Computed values

rhombohedral Al3BAs4(11-20) surface (R3m, rhombohedral), film 5.8 angstroms in thickness; HSE; valence band maximum below the vacuum level: 5.0 eV
monoclinic Pb4S2SeTe(100) surface (C2/m, monoclinic), film 21.1 angstroms in thickness; GGA-PBEsol; valence band maximum below the vacuum level: 5.1 eV
chalcopyrite lithium indium telluride(110) surface, film 13.8 angstroms in thickness; revTPSS; valence band maximum below the vacuum level: 5.7 eV
Nb2O5 (Pmmn), (010) surface, 6.4 Å film; GGA-PBEsol; valence band maximum below the vacuum level: 5.7 eV; vs expt.: Nb2O5 (phase not stated): ionisation energy 7.79 eV
rhombohedral bismuth(III) telluride (R-3m, rhombohedral), atomically thin sheet, 1L; LDA; valence band maximum below the vacuum level: 5.6 eV; vs expt.: Bi2Te3 (R-3m): ionisation energy 5.3 eV (photoemission threshold)
trigonal GaAlP2(11-20) surface (P3m1, trigonal), film 3.8 angstroms in thickness; HSE06@PBE; valence band maximum below the vacuum level: 6.3 eV
ZrO2 (P42/nmc), (101) surface, 5.9 Å film; r2SCAN+D3(BJ); valence band maximum below the vacuum level: 6.9 eV
Ga2TeS, atomically thin sheet; HSE; valence band maximum below the vacuum level: 6.0 eV
cubic potassium fluoride(001) surface (Fm-3m, cubic), film 16.3 angstroms in thickness; GGA-PBEsol; valence band maximum below the vacuum level: 6.0 eV; vs expt.: KF (Fm-3m): ionisation energy 10.44 eV (photoelectric threshold)
cubic tin(IV) sulfide(001) surface (Fd-3m, cubic), film 5.2 angstroms in thickness; HSE06@PBE; valence band maximum below the vacuum level: 6.6 eV; vs expt.: SnS2 (2H polytype, hexagonal layered, P-3m1): ionisation energy 6.44 eV (single crystal, (001) face, 300 K, XPS valence band and secondary electron cut-off)
GeSb2SeTe3, atomically thin sheet, +1% in-plane biaxial strain; GGA-PBE (remark: doubtful); valence band maximum below the vacuum level: 4.5 eV
sinoite (disilicon dinitride oxide), (010) facet, film 8.3 angstroms in thickness; GGA-PBEsol; valence band maximum below the vacuum level: 6.6 eV
rhombohedral NaBiSe2(11-20) surface (R3m, rhombohedral), film 7.4 angstroms in thickness; HSE06@PBE; valence band maximum below the vacuum level: 5.6 eV
Sn2S3Se, atomically thin sheet; GGA-PBE; valence band maximum below the vacuum level: 6.2 eV
N-phase sodium niobium oxide(11-20) surface, film 5.4 angstroms in thickness; LDA; valence band maximum below the vacuum level: 6.0 eV
trigonal lutetium trifluoride(0001) surface (P-3c1, trigonal), film 3.4 angstroms in thickness; GGA-PBEsol; valence band maximum below the vacuum level: 8.5 eV
trigonal InAlPSb(11-20) surface (P3m1, trigonal), film 8.5 angstroms in thickness; GGA-PBEsol; valence band maximum below the vacuum level: 4.9 eV
rock salt strontia(110) surface, film 7.2 angstroms in thickness; HSE06@PBE; valence band maximum below the vacuum level: 4.3 eV
Ge (Ia-3), (110) surface, 9.7 Å film, hydrogen-capped; LDA; valence band maximum below the vacuum level: 3.9 eV
hexagonal lanthana(0001) surface, film 6.0 angstroms in thickness; PBE+D3; valence band maximum below the vacuum level: 5.5 eV
Al1 Cl3, neutral aluminum-on-chlorine antisite in a sheet, 32-atom simulation cell; HSE06@PBE (remark: doubtful); valence band maximum below the vacuum level: 5.6 eV
sodium bismuth sulfide, (11-20)-oriented slab, approximately 8 Å thick, {110} in cubic notation; LAK; valence band maximum below the vacuum level: 5.0 eV
trigonal Sr2PH(11-20) surface (P3m1, trigonal), film 4.4 angstroms in thickness; GGA-PBE; valence band maximum below the vacuum level: 3.2 eV
trigonal GaAl2As2Sb(11-20) surface (P3m1, trigonal), film 8.3 angstroms in thickness; LDA; valence band maximum below the vacuum level: 5.2 eV
trigonal lanthanum yttrium oxide(11-20) surface (P3m1, trigonal), film 7.6 angstroms in thickness; GGA-PBE; valence band maximum below the vacuum level: 4.1 eV
BiSbSeTe2 (R3m), sheet, 3 layers; LDA (remark: doubtful); valence band maximum below the vacuum level: 4.9 eV
tetragonal HfSnO4(100) surface (P-42_1m, tetragonal), film 7.3 angstroms in thickness; GGA-PBEsol; valence band maximum below the vacuum level: 7.8 eV
PbSb2O6-type calcium metaantimonate(11-20) surface (P-31m, trigonal), film 7.9 angstroms in thickness; PBE+D4; valence band maximum below the vacuum level: 7.1 eV
rhombohedral GeSb2Se2Te2 (R3m, rhombohedral), atomically thin sheet, 1L; rev-vdW-DF2 (remark: doubtful); valence band maximum below the vacuum level: 5.2 eV
trigonal Si2CGe(11-20) surface (P3m1, trigonal), film 6.9 angstroms in thickness; GGA-PBE; valence band maximum below the vacuum level: 4.4 eV
BN (P-6m2), sheet, 2 layers; HSE06@PBE (remark: doubtful); valence band maximum below the vacuum level: 6.7 eV
rock salt rubidium bromide(110) surface, film 14.9 angstroms in thickness; GGA-PBE; valence band maximum below the vacuum level: 5.4 eV